Relaxed structures from a DFT study of Nb on Ba's site in BaTiO3 (R3m)

They can include metastable forms and reference structures, such as a clean host or a free molecule. Learned potentials proposed many of the starting structures, and made any amorphous part.

A periodic cell (Ba11NbO36Ti12, charge +3), relaxed in r2SCAN with forces of up to 0.26 eV/Å left:
60
Lattice="-5.6797 6.5584 -4.6628 2.8399 8.198 4.6628 5.6797 6.5584 -4.6628" pbc="T T T"
Ba 0.077 9.892 -6.989
O 2.801 9.894 -7.01
O 1.379 12.439 -6.977
Ti 0.006 13.144 -5.967
Ba 2.833 11.499 -4.66
Ba 0.032 6.55 -4.644
O 2.811 6.532 -4.608
O -1.539 9.005 -4.576
O 1.316 9.003 -4.602
O 4.064 9.085 -4.555
O 0.006 11.431 -4.618
Ba -2.83 11.485 -4.63
O 4.266 13.914 -4.588
O 1.491 14.002 -4.58
Ba 0.025 16.399 -4.626
O 2.934 16.473 -4.598
O -1.492 13.894 -4.508
Ti 5.461 9.718 -3.555
Ti 2.93 14.694 -3.552
Ti 2.983 4.977 -3.52
Ti 0.125 9.896 -3.522
Ti -2.716 4.823 -3.414
Ba 0.147 13.044 -2.424
Ba 0.041 3.251 -2.298
O -1.442 5.745 -2.307
O 4.233 5.737 -2.27
Ba -2.853 8.214 -2.313
Ba 2.809 8.183 -2.305
O 1.405 10.614 -2.315
O 4.237 10.65 -2.261
O -4.156 10.703 -2.251
O 2.874 13.108 -2.277
Ba 5.739 13.073 -2.299
O 1.481 15.64 -2.281
O 4.325 15.575 -2.272
O 2.776 3.264 -2.206
O 1.369 5.76 -2.241
O -0.029 8.146 -2.219
O -1.433 10.807 -2.212
O -1.379 15.456 -2.162
O 5.584 8.233 -2.111
O -2.814 13.432 -1.934
Ti 0.033 6.577 -1.252
Ti 0.26 16.472 -1.251
Ti -2.844 11.385 -1.156
Ti 5.724 16.249 -1.165
Ti 2.957 11.513 -1.139
Nb -1.982 14.632 -0.516
O -0.1 14.736 -0.096
Ba 0.034 9.831 0.011
O 1.351 12.305 0.039
O 4.201 12.276 0.029
O 0.922 1.774 0.119
O 0.05 4.695 0.091
O 1.413 7.348 0.129
O 2.85 9.802 0.098
O 7.014 12.277 0.124
O -1.553 12.738 0.089
Ti 2.822 8.182 1.062
O 1.443 9.102 2.476

A periodic cell (Ba11NbO36Ti12, charge +1), relaxed in r2SCAN with forces of up to 0.21 eV/Å left:
60
Lattice="-5.6797 6.5584 -4.6628 2.8399 8.198 4.6628 5.6797 6.5584 -4.6628" pbc="T T T"
Ba 0.029 9.879 -6.996
O -2.849 9.799 -6.915
O -1.45 12.283 -6.912
O 1.377 12.289 -6.865
O -0.014 14.75 -6.908
O 1.444 17.216 -6.921
Ti -0.007 13.132 -5.979
Ti 2.805 8.22 -5.777
Ti -2.685 8.281 -5.822
Ba 2.851 11.486 -4.652
Ba 0.014 6.552 -4.624
O -1.465 8.967 -4.583
O 1.409 8.999 -4.618
O -0.025 11.4 -4.578
Ba -2.831 11.467 -4.626
O -1.437 13.94 -4.588
O 1.46 13.985 -4.582
O 4.221 13.972 -4.611
Ba 0.028 16.386 -4.63
O 2.864 16.46 -4.572
O 2.748 6.556 -4.514
O 4.203 9.102 -4.537
Ti 5.675 9.772 -3.603
Ti -2.832 4.969 -3.507
Ti 2.941 4.999 -3.548
Ti 0.091 9.875 -3.457
Ti 2.863 14.648 -3.501
O -1.536 5.755 -2.403
Ba 0.143 13.034 -2.392
Ba -0.005 3.332 -2.3
Ba -2.878 8.171 -2.34
O -0.015 8.169 -2.266
Ba 2.865 8.21 -2.285
O 1.404 10.617 -2.306
O -2.799 13.082 -2.264
O 2.858 13.145 -2.297
Ba 5.681 13.086 -2.304
O -1.34 15.527 -2.257
O 4.4 15.567 -2.257
O 5.677 17.987 -2.323
O 1.359 5.752 -2.202
O -1.425 10.647 -2.227
O 4.213 10.683 -2.187
O 1.447 15.598 -2.224
Ti 0.099 6.612 -1.135
Ti -2.836 11.317 -1.149
Ti 2.948 11.439 -1.093
Nb -2.42 14.514 -0.965
O -1.662 12.584 -0.07
O 1.312 2.459 0.015
Ba 0.003 9.85 0.022
O 1.268 12.369 0.018
O 7.013 12.362 0.03
O -0.359 14.764 -0.043
O -0.047 4.915 0.079
O 1.359 7.403 0.08
O 2.774 9.902 0.109
O 4.198 12.309 0.067
Ti 2.896 8.176 1.152
O 1.633 8.903 2.835

A periodic cell (Ba11NbO36Ti12, charge +1, atomic moments summing to 1.7 μB), relaxed in r2SCAN with forces of up to 0.27 eV/Å left:
60
Lattice="-5.6797 6.5584 -4.6628 2.8399 8.198 4.6628 5.6797 6.5584 -4.6628" pbc="T T T"
O 0.012 14.536 -7.202
O 1.38 12.394 -7.078
O 2.79 9.862 -6.989
O -1.408 12.245 -7.046
O -2.88 9.803 -6.907
Ba 0.039 9.848 -6.948
Ti -2.72 8.272 -5.829
Ti 2.971 8.134 -5.725
Ti -0.006 13.124 -5.625
O 4.17 9.015 -4.667
O 0.007 11.489 -4.654
O -1.41 13.915 -4.681
O 1.36 13.951 -4.679
O 2.79 6.549 -4.623
O -3.013 6.593 -4.56
Ba 0.018 6.558 -4.611
O -4.423 8.698 -4.618
O -1.512 9.02 -4.606
O 1.352 9.027 -4.597
Ba -2.813 11.495 -4.596
Ba 2.857 11.503 -4.598
O 4.237 13.936 -4.599
Ba 0.022 16.411 -4.598
O 2.858 16.435 -4.559
Nb -4.923 6.811 -4.04
Ti 2.988 4.988 -3.505
Ti -2.689 4.833 -3.372
Ti 0.115 9.83 -3.423
Ti 5.674 9.93 -3.426
Ti 2.957 14.786 -3.424
O 7.039 10.555 -2.352
Ba 0.05 3.251 -2.275
O -1.46 5.718 -2.307
O 1.391 5.752 -2.27
O -0.007 8.2 -2.286
Ba 2.878 8.19 -2.273
O 1.385 10.636 -2.323
O 4.275 10.591 -2.305
Ba 0.018 13.139 -2.254
O 2.826 13.096 -2.304
Ba 5.706 13.132 -2.271
O -1.462 15.508 -2.304
O 4.222 15.552 -2.291
Ba -2.725 8.313 -2.173
O -1.434 10.747 -2.201
O 1.377 15.576 -2.228
Ti 0.124 6.588 -1.133
Ti 2.906 11.489 -1.072
Ti -2.773 11.641 -1.093
O 0.018 4.839 0.032
O 1.362 7.356 0.011
Ba 0.034 9.835 0.046
O 2.822 9.836 0.036
O 1.349 12.31 0.036
O 4.188 12.273 0.016
O 6.986 12.251 0.018
O -1.626 12.631 0.057
Ti 2.864 8.249 1.321
O 2.769 6.524 2.303
O 1.378 9.027 2.365

A periodic cell (Ba11NbO36Ti12, charge +2, atomic moments summing to 0.8 μB), relaxed in r2SCAN with forces of up to 0.25 eV/Å left:
60
Lattice="-5.6797 6.5584 -4.6628 2.8399 8.198 4.6628 5.6797 6.5584 -4.6628" pbc="T T T"
Ba 0.058 9.868 -6.975
O 2.802 9.887 -7.002
O 1.381 12.393 -6.943
Ti 0.023 13.139 -5.967
Ti -2.674 8.292 -5.849
O 2.787 6.539 -4.604
Ba 0.011 6.553 -4.648
O -1.509 9.013 -4.588
O 1.346 9.016 -4.59
O 4.147 9.055 -4.574
O 0.003 11.439 -4.601
Ba -2.829 11.478 -4.624
Ba 2.862 11.486 -4.649
O 4.248 13.935 -4.579
O 1.466 13.99 -4.589
Ba 0.023 16.386 -4.625
O 2.904 16.469 -4.59
Ti 5.599 9.69 -3.623
Ti 2.977 4.962 -3.511
Ti 0.123 9.902 -3.513
Ti 2.901 14.675 -3.522
Ti -2.729 4.83 -3.417
Ba 0.112 13.081 -2.385
Ba 0.039 3.255 -2.307
O -1.437 5.744 -2.3
O 4.226 5.73 -2.26
Ba -2.839 8.199 -2.318
Ba 2.849 8.189 -2.318
O 1.401 10.625 -2.305
O -4.171 10.691 -2.253
O 2.855 13.124 -2.281
Ba 5.724 13.064 -2.304
O 1.41 15.63 -2.253
O 4.305 15.58 -2.265
O 2.785 3.278 -2.227
O 1.371 5.766 -2.236
O -0.016 8.15 -2.219
O 5.625 8.222 -2.17
O 4.217 10.664 -2.242
O -1.429 10.762 -2.216
O -1.466 15.49 -2.171
O -2.822 13.341 -2.007
Ti 0.041 6.575 -1.237
Ti -2.837 11.366 -1.165
Ti 2.967 11.489 -1.151
Ti 5.732 16.237 -1.153
Nb -2.065 14.539 -0.515
O 1.182 2.078 0.047
Ba 0.022 9.831 0.021
O 4.201 12.282 0.036
O -0.142 14.754 -0.013
O 0.033 4.756 0.087
O 1.415 7.356 0.121
O 4.195 7.357 0.122
O 2.835 9.814 0.09
O 1.342 12.317 0.053
O 7.014 12.289 0.111
O -1.551 12.649 0.075
Ti 2.845 8.189 1.067
O 1.422 9.067 2.461

A periodic cell (Ba11NbO36Ti12, charge +3), relaxed in r2SCAN with forces of up to 0.24 eV/Å left:
60
Lattice="-5.6797 6.5584 -4.6628 2.8399 8.198 4.6628 5.6797 6.5584 -4.6628" pbc="T T T"
Ba -0.083 9.888 -6.991
O 2.873 9.801 -6.91
O 1.412 12.283 -6.914
O -1.418 12.363 -6.877
O 0.043 14.777 -6.865
O 1.42 17.321 -6.832
Ti 0.019 13.119 -6.011
Ti -2.9 8.036 -5.682
O 4.637 8.579 -4.702
Ba 2.816 11.483 -4.663
O -1.373 9.013 -4.593
O 1.483 9 -4.597
O 0.006 11.417 -4.559
O 1.432 13.965 -4.579
O 4.208 13.979 -4.579
O 2.764 16.523 -4.592
O -2.756 6.57 -4.532
O -4.085 9.138 -4.477
O -1.435 13.992 -4.523
Ti 5.761 9.7 -3.617
Ti -0.101 9.894 -3.532
Ti 2.759 14.646 -3.514
Ti 2.746 4.869 -3.432
O 1.432 5.77 -2.35
Ba 2.869 8.183 -2.376
Ba 5.535 12.981 -2.422
Ba -0.007 3.284 -2.336
Ba -2.841 8.168 -2.268
O 4.128 10.627 -2.278
O -1.47 10.702 -2.284
Ba -0.059 13.116 -2.305
O 2.774 13.138 -2.297
O 1.223 15.589 -2.254
O -1.384 5.747 -2.223
O -0.006 8.16 -2.243
O 1.39 10.659 -2.231
O 4.19 15.617 -2.249
Ti -0.059 6.583 -1.273
Ti 2.765 11.408 -1.233
Ti 5.442 16.457 -1.222
Ti -2.866 11.398 -1.137
O 5.941 14.81 -0.082
Ba 2.827 4.928 0.006
O 1.44 7.345 0.031
Ba -0.051 9.827 0.014
Ba 5.631 9.834 0.013
O 4.382 12.364 0.002
O 7.351 12.802 -0.009
Ba 2.819 14.714 0.012
O -0.045 4.766 0.067
O 2.817 9.845 0.114
O -1.34 12.318 0.059
O 1.411 12.321 0.087
Ti 2.788 8.15 0.963
Ti -0.053 13.078 1.094
O 5.679 11.545 2.274
O 1.336 8.86 2.396
O 2.753 6.785 2.516
O 3.925 8.974 2.957
Nb 2.167 8.105 3.929

A periodic cell (Ba11NbO36Ti12, charge +2, atomic moments summing to 0.8 μB), relaxed in r2SCAN with forces of up to 0.37 eV/Å left:
60
Lattice="-5.6797 6.5584 -4.6628 2.8399 8.198 4.6628 5.6797 6.5584 -4.6628" pbc="T T T"
O -1.259 12.395 -7.204
O -2.802 9.869 -6.974
Ba -0.055 9.854 -6.97
O 1.493 12.264 -7.007
O 1.404 17.165 -6.98
O 2.869 9.803 -6.932
Ti 2.702 8.286 -5.869
Ti -3.021 8.121 -5.763
Ti -0.005 13.083 -5.66
O -4.243 8.953 -4.677
O -0.001 11.479 -4.697
O -1.359 13.89 -4.722
O 1.415 13.925 -4.679
O 1.469 18.842 -4.673
O -2.786 6.544 -4.634
Ba -0.022 6.56 -4.63
O 3.086 6.568 -4.591
O 4.353 8.808 -4.604
O -1.38 9.018 -4.604
O 1.481 8.978 -4.644
Ba 2.823 11.47 -4.612
O 2.857 16.333 -4.591
Nb 4.961 6.984 -4.1
Ti -2.984 5.002 -3.512
Ti 2.758 14.839 -3.473
Ti 2.696 4.821 -3.415
Ti -0.147 9.792 -3.441
Ti 5.686 9.985 -3.401
O 5.669 8.042 -2.543
Ba -0.043 3.267 -2.296
O -1.368 5.747 -2.28
O 1.502 5.74 -2.316
Ba -2.878 8.21 -2.296
O 0.002 8.189 -2.289
O -1.375 10.627 -2.335
O 4.309 10.59 -2.319
O 1.447 10.67 -2.283
O -2.81 13.04 -2.312
Ba -0.047 13.129 -2.286
O 2.858 13.065 -2.286
Ba 5.659 13.151 -2.273
O 1.478 15.53 -2.335
O -1.344 15.569 -2.319
O 4.298 15.555 -2.273
Ba 2.721 8.261 -2.18
Ti 2.702 11.543 -1.17
Ti -0.136 6.579 -1.137
Ti -2.871 11.658 -1.091
O -0.001 4.862 0.034
Ba 2.819 4.925 0.034
O -1.38 7.332 0.014
Ba 5.635 9.846 0.044
Ba -0.039 9.855 0.014
O -1.392 12.267 0.037
O 1.458 12.278 0.011
O 4.305 12.332 0.048
O 1.444 7.387 0.109
O 2.843 9.797 0.105
Ti 2.719 8.259 1.247
O 1.499 8.969 2.448

A periodic cell (Ba11NbO36Ti12, charge +2, atomic moments summing to 0.8 μB), relaxed in r2SCAN with forces of up to 0.29 eV/Å left:
60
Lattice="-5.6797 6.5584 -4.6628 2.8399 8.198 4.6628 5.6797 6.5584 -4.6628" pbc="T T T"
O -1.202 12.334 -7.262
O 1.32 12.208 -7.074
O 0.048 14.725 -7.109
O 1.418 17.217 -6.978
Ti -0.001 13.053 -5.663
O -1.506 8.871 -4.654
O 4.243 9.01 -4.69
O -0.062 11.444 -4.704
Ba 2.861 11.419 -4.67
O -1.416 13.892 -4.73
O 1.395 13.855 -4.711
Ba 0.007 16.324 -4.669
O 2.774 16.396 -4.666
O 1.646 19.097 -4.669
O 1.384 9.003 -4.631
Ba -2.83 11.43 -4.637
Nb 3.095 20.473 -4.088
Ti 5.74 9.632 -3.552
Ti 0.102 9.713 -3.449
Ti 2.926 14.648 -3.419
O -1.442 5.738 -2.408
O 1.544 5.696 -2.361
O 0.008 8.195 -2.36
O 1.412 10.63 -2.351
O 2.846 13.104 -2.369
O 4.219 15.507 -2.377
Ba -2.841 8.101 -2.349
Ba 2.894 8.123 -2.326
O -1.446 10.637 -2.283
O 4.229 10.638 -2.332
Ba -0.005 13.068 -2.278
Ba 5.731 13.055 -2.308
O -2.795 13.165 -2.337
O 1.342 15.48 -2.251
O 0.064 17.999 -2.345
Ba 2.851 17.864 -2.239
Ti -2.84 11.275 -1.204
Ti 2.902 11.318 -1.216
Ti 0.017 16.376 -1.179
Ti 5.853 16.296 -1.118
Ti 0.045 6.537 -1.03
O -0.017 4.953 -0.073
O 2.822 9.884 -0.054
O 1.402 2.543 -0.033
O 1.392 7.345 -0.032
O -1.426 7.354 -0.016
Ba 0.017 9.794 0.015
O 1.395 12.335 -0.02
O 4.379 12.276 -0.005
O -0.548 14.672 0.03
Ba 2.893 14.705 0.005
O 5.665 14.773 -0.047
O -1.52 12.314 0.058
Ti 0.172 13.015 1.207
Ti 5.636 13.091 1.157
Ti 2.889 8.153 1.338
O 4.244 9.035 2.215
O 1.401 9.003 2.301
Ba 2.882 11.436 2.328
O 0.006 11.461 2.306

A periodic cell (Ba11NbO36Ti12, charge +1), relaxed in r2SCAN with forces of up to 0.19 eV/Å left:
60
Lattice="-5.6797 6.5584 -4.6628 2.8399 8.198 4.6628 5.6797 6.5584 -4.6628" pbc="T T T"
Ba -0.013 9.812 -6.948
O 2.856 9.875 -6.922
O -1.384 12.309 -6.881
O 1.444 12.297 -6.905
O 0.014 14.747 -6.884
Ti 0.049 13.107 -5.99
Ti -2.913 8.082 -5.72
O 4.507 8.803 -4.682
O -2.808 6.568 -4.56
O -1.377 9.025 -4.553
O 0.031 11.426 -4.564
Ba -2.805 11.476 -4.64
Ba 2.859 11.488 -4.647
O 1.459 13.94 -4.569
O 4.246 13.951 -4.574
Ba 0.01 16.369 -4.644
O 2.834 16.383 -4.56
O 1.456 9.007 -4.55
O -4.175 9.093 -4.492
O -1.425 13.941 -4.497
O 1.413 18.78 -4.504
Ti 0.018 9.851 -3.566
Ti 2.849 14.744 -3.572
Ti 5.838 9.887 -3.471
Ba 0.01 3.377 -2.369
Ba 2.884 8.18 -2.355
Ba 5.603 13.051 -2.361
O 2.789 3.308 -2.251
O 1.42 5.799 -2.311
Ba -2.823 8.217 -2.289
O 4.2 10.643 -2.299
Ba -0.031 13.128 -2.293
O -1.384 5.777 -2.245
O 0.007 8.197 -2.223
O 1.417 10.657 -2.232
O 7.068 10.706 -2.235
O -1.521 10.783 -2.231
O 2.811 13.088 -2.245
O 1.242 15.606 -2.233
O 4.232 15.551 -2.235
Ti 0.015 6.574 -1.267
Ti 2.807 11.473 -1.248
Ti 5.614 16.425 -1.213
Ti -2.829 11.57 -1.09
Nb 7.785 15.164 -0.689
Ba -0.028 9.852 -0.011
Ba 2.831 14.738 0.002
O 5.969 14.666 -0.007
O 0.005 4.853 0.066
O 1.467 7.349 0.064
O 2.873 9.806 0.07
O -1.406 12.285 0.102
O 1.392 12.314 0.072
O 4.315 12.327 0.061
Ti 2.833 8.189 1.007
Ti -0.049 13.092 1.141
Ti 5.701 12.955 1.198
O 1.38 9.027 2.242
O 2.658 6.768 2.705
O 3.969 9.071 2.732

A periodic cell (Ba25NbO78Ti26, charge +3), relaxed in r2SCAN:
130
Lattice="-2.8399 11.4772 -4.6628 -8.5196 -1.6396 -9.3255 -5.6797 6.5584 9.3255" pbc="T T T"
O -9.973 9.135 -11.59
O -9.899 4.133 -11.547
Ti -11.387 9.858 -10.638
O -8.471 3.183 -9.275
Ba -8.525 8.208 -9.287
O -9.95 5.732 -9.218
O -11.338 8.167 -9.239
O -12.809 10.655 -9.209
O -9.897 10.697 -9.221
O -7.112 10.662 -9.229
O -14.173 13.078 -9.247
Ti -8.508 11.475 -8.253
Ti -8.693 1.538 -8.166
Ti -11.334 6.579 -8.248
O -7.031 2.435 -6.961
Ba -8.513 4.908 -6.985
Ba -11.326 9.842 -7
O -9.935 2.464 -6.926
O -11.36 4.875 -6.869
O -5.674 4.904 -6.898
O -12.808 7.408 -6.878
O -9.903 7.395 -6.892
O -7.101 7.397 -6.898
O -8.502 9.818 -6.89
Ba -5.664 9.841 -6.95
O -12.724 12.292 -6.889
O -9.929 12.316 -6.879
O -8.602 0.047 -6.832
Ti -11.376 3.277 -5.902
Ti -5.684 3.268 -5.932
Ti -8.473 8.207 -5.903
Ti -11.302 13.11 -5.91
Ba -11.316 6.563 -4.672
Ba -5.656 6.561 -4.652
Ba -8.494 1.644 -4.648
O -5.657 1.625 -4.569
O -9.884 4.118 -4.569
O -7.095 4.099 -4.587
O -4.195 4.165 -4.562
O -8.485 6.536 -4.569
O -12.779 9.029 -4.57
O -4.317 9.042 -4.556
O -7.073 9.054 -4.563
O -11.358 11.45 -4.552
Ba -14.18 11.458 -4.64
Ba -8.503 11.474 -4.648
O -5.697 11.495 -4.572
O -12.889 13.968 -4.568
O -15.784 14.408 -4.575
O -9.976 9.028 -4.541
O -9.954 13.947 -4.544
Ti -8.453 4.928 -3.604
Ti -11.326 9.861 -3.576
Ti -5.614 9.872 -3.587
Ti -2.825 4.804 -3.479
Ti -14.106 14.676 -3.38
Ba -11.204 3.195 -2.406
Ba -5.648 3.269 -2.325
O -2.82 3.319 -2.267
Ba -14.196 8.171 -2.3
Ba -8.44 8.244 -2.335
Ba -2.849 8.228 -2.308
Ba -11.334 13.103 -2.305
Ba -5.729 13.095 -2.3
O -14.259 13.163 -2.305
O -12.816 15.606 -2.302
O -4.164 0.849 -2.229
O -8.49 3.248 -2.22
O -12.723 5.605 -2.173
O -7.06 5.75 -2.247
O -9.92 5.785 -2.248
O -4.265 5.782 -2.235
O -11.427 8.175 -2.201
O -5.674 8.182 -2.218
O -12.818 10.704 -2.226
O -9.932 10.66 -2.224
O -7.138 10.697 -2.206
O -4.263 10.677 -2.232
O -8.542 13.1 -2.207
Ti -5.66 6.571 -1.257
Ti -2.789 1.55 -1.16
Ti -11.131 6.655 -1.211
Ti -14.206 11.353 -1.167
Ti -8.518 11.483 -1.234
Nb -13.368 4.813 -0.541
O -11.49 4.897 -0.068
Ba -8.471 4.92 0.015
Ba -2.885 4.937 0.019
Ba -5.663 9.849 0.012
Ba -11.335 9.879 0.033
Ba -8.515 14.722 0.02
O -4.326 2.477 0.106
O -1.55 2.561 0.143
O -5.696 4.894 0.108
O -13.18 6.788 0.059
O -10.028 7.365 0.095
O -7.163 7.397 0.109
O -4.238 7.407 0.111
O -8.531 9.807 0.117
O -12.77 12.325 0.089
O -9.978 12.312 0.115
O -7.086 12.324 0.143
O -11.383 14.734 0.081
Ti -5.681 3.274 1.083
Ti -11.385 13.125 1.076
Ti -5.644 13.112 1.083
Ti -8.412 8.28 1.184
Ba -5.662 6.569 2.321
O -4.236 4.113 2.445
Ba -11.375 6.57 2.354
O -9.942 9.038 2.435
O -7.103 9.014 2.417
Ba -8.516 11.507 2.371
O -9.873 14.057 2.419
O -7.149 4.127 2.455
O -8.529 6.521 2.453
O -5.687 11.456 2.452
O -7.107 14.098 2.475
O -8.473 16.718 2.711
Ti -8.492 4.942 3.451
Ti -5.614 9.892 3.461
Ti -8.531 14.688 3.535
Ba -8.527 8.207 4.691
O -8.456 13.253 4.737
O -7.086 5.724 4.802
O -4.287 5.713 4.793
O -5.659 8.156 4.801
O -7.112 10.689 4.765
Ti -5.685 6.548 5.714
O -7.027 7.442 7.207

A periodic cell (Ba25NbO78Ti26, charge +1), relaxed in r2SCAN with forces of up to 0.12 eV/Å left:
130
Lattice="-2.8399 11.4772 -4.6628 -8.5196 -1.6396 -9.3255 -5.6797 6.5584 9.3255" pbc="T T T"
O -9.912 4.12 -11.542
O -9.97 9.038 -11.504
Ti -11.375 9.856 -10.643
Ba -8.519 8.209 -9.317
O -8.518 3.283 -9.226
O -9.953 5.766 -9.222
O -11.362 8.164 -9.197
O -12.799 10.664 -9.214
O -9.899 10.7 -9.204
O -7.118 10.668 -9.239
O -14.187 13.072 -9.195
Ti -8.532 1.585 -8.246
Ti -11.334 6.574 -8.226
Ti -8.52 11.465 -8.244
Ba -8.515 4.918 -6.979
Ba -11.345 9.826 -6.984
Ba -5.677 9.832 -6.958
O -8.525 0.016 -6.876
O -9.959 2.491 -6.856
O -7.05 2.481 -6.884
O -11.346 4.893 -6.865
O -5.67 4.9 -6.879
O -9.902 7.398 -6.869
O -7.106 7.401 -6.876
O -8.495 9.826 -6.885
O -12.701 12.296 -6.874
O -9.908 12.311 -6.863
O -12.802 7.387 -6.847
Ti -11.343 3.283 -5.88
Ti -5.684 3.28 -5.901
Ti -8.482 8.214 -5.892
Ti -11.295 13.094 -5.888
Ba -8.505 1.646 -4.654
O -15.806 14.235 -4.684
Ba -11.317 6.559 -4.628
Ba -5.673 6.571 -4.634
O -4.289 9.122 -4.606
Ba -14.152 11.471 -4.628
Ba -8.509 11.471 -4.624
O -12.9 14.012 -4.579
O -5.656 1.625 -4.527
O -9.879 4.126 -4.534
O -7.089 4.121 -4.546
O -4.198 4.149 -4.522
O -8.496 6.54 -4.533
O -12.752 9.045 -4.547
O -9.962 9.047 -4.542
O -7.071 9.048 -4.549
O -11.352 11.476 -4.536
O -5.741 11.504 -4.501
O -9.913 13.952 -4.529
Ti -8.468 4.93 -3.555
Ti -5.612 9.899 -3.582
Ti -2.808 4.85 -3.493
Ti -11.328 9.85 -3.548
Ti -14.198 14.81 -3.496
Ba -11.202 3.197 -2.356
Ba -5.655 3.282 -2.297
Ba -14.163 8.22 -2.282
Ba -8.46 8.226 -2.311
Ba -2.836 8.249 -2.318
O -14.262 13.125 -2.301
Ba -11.38 13.146 -2.307
Ba -5.669 13.126 -2.279
O -12.854 15.626 -2.345
O -4.095 0.839 -2.212
O -8.472 3.243 -2.201
O -2.759 3.237 -2.233
O -12.699 5.706 -2.225
O -9.93 5.748 -2.181
O -4.252 5.745 -2.198
O -7.046 5.751 -2.207
O -11.348 8.171 -2.217
O -5.648 8.162 -2.218
O -12.807 10.695 -2.214
O -9.929 10.676 -2.214
O -7.14 10.68 -2.181
O -4.272 10.668 -2.206
O -8.518 13.098 -2.206
Ti -5.638 6.576 -1.23
Ti -14.204 11.466 -1.216
Ti -8.517 11.481 -1.222
Ti -2.866 1.654 -1.074
Ti -11.192 6.635 -1.132
Nb -13.768 4.685 -0.94
O -11.68 4.941 -0.009
Ba -8.472 4.918 0.048
Ba -5.661 9.837 0.034
Ba -11.363 9.861 0.032
Ba -8.492 14.743 0.042
O -4.254 2.469 0.096
O -5.672 4.877 0.141
Ba -2.828 4.949 0.052
O -12.866 7.375 0.054
O -9.96 7.352 0.116
O -7.128 7.392 0.124
O -4.235 7.394 0.129
O -8.54 9.792 0.129
O -12.762 12.334 0.098
O -9.968 12.32 0.122
O -7.08 12.305 0.138
O -11.376 14.739 0.09
O -1.451 2.549 0.153
Ti -5.69 3.3 1.15
Ti -11.355 13.129 1.096
Ti -5.655 13.075 1.109
Ti -8.432 8.233 1.178
Ba -11.39 6.562 2.337
O -7.124 4.111 2.449
O -4.236 4.106 2.448
O -8.526 6.535 2.439
Ba -5.645 6.567 2.381
O -7.097 9.018 2.427
Ba -8.508 11.459 2.36
O -9.898 13.972 2.44
O -8.465 16.374 2.439
O -9.949 9.027 2.464
O -5.676 11.447 2.451
O -7.097 13.956 2.49
Ti -8.452 4.987 3.514
Ti -5.632 9.823 3.489
Ti -8.486 14.612 3.534
O -7.142 5.755 4.742
Ba -8.528 8.212 4.694
O -4.257 5.743 4.784
O -5.72 8.236 4.794
O -7.119 10.707 4.782
O -8.494 13.168 4.786
Ti -5.623 6.556 5.811
O -6.86 7.257 7.515
